Calculated properties

r2SCAN predicts that rhombohedral Ni6Al (space group R-3) has an average volume per atom of 10.9 Å3/atom.

r2SCAN gives orthorhombic PdSi3 (space group Pmmn) a ρ_calc of 5.336 g/cm^3, an average nearest-neighbor distance of 2.447 Å, a cell parameter a of 2.870 Å, a lattice parameter b of 5.336 Å, a unit-cell parameter c of 7.749 Å and an average distance from the Si site to its first coordination shell of 2.672 Å.

WC gives hexagonal Ca3Hg3As2Sb (space group P-62m) (remark: doubtful: it includes the strain energy of another functional's geometry) a ΔE_f of -0.66 eV per atom.

PBEsol predicts that Mg2TeS5 (space group C2/c) has an average volume per atom of 21.4 Å3/atom.

HSE06@PBE gives cubic KSbF6 (potassium antimony hexafluoride) (space group Fm-3m) (+0.5% uniaxial strain parallel to [001]) a calculated band gap of 7.83 eV.

PBEsol predicts that hexagonal GdPd2Al3 (space group P6/mmm) has an average volume per atom of 17.4 Å3/atom. When it is measured, the volume is 17.60 Å³/atom (diffraction).

PBEsol gives Fe3CoPt2Ni2 (space group Pmmm) (-0.75% uniaxial strain along [100]) a net spin moment of 1.48 μ_B/atom.

Hartree-Fock gives hexagonal MgZnSSe (space group P6_3mc) a median energy of optical transitions of 14.03 eV.

PET-OMat-S (machine-learned potential) gives tetragonal CrMoMn2Rh12 (space group I4/mmm) a compression modulus of 221 GPa.

PBEsol predicts that orthorhombic Sc3Zn4Si4 (space group Immm) has a D(E) averaged from about 0.4 eV below to about 0.4 eV above E_F of 0.461 states/eV per atom.

r2SCAN gives TaRuGe (space group P-6m2) a ΔE_f of -0.36 eV per atom.

BLYP predicts that K2Ga2IBr5 (space group P1) (remark: doubtful: it includes the strain energy of another functional's geometry) has a ΔE_f of -1.12 eV per atom.

PET-OMat-S (machine-learned potential) predicts that Mg2Cu3Si-type Mn2Co3Ge has a ΔE_f of -0.06 eV per atom.

PBEsol gives PdGeS (space group Pca21) a ΔE_f of -0.53 eV per atom.

r2SCAN predicts that tetragonal V3Nb5 (space group P4/mmm) has a D(E) averaged from about 0.2 eV below to about 0.2 eV above E_F of 1.603 states/eV per atom.

PET-OMat-S (machine-learned potential) gives tetragonal Mn2CoPd (space group P4/mmm) an average volume per atom of 13.6 Å3/atom.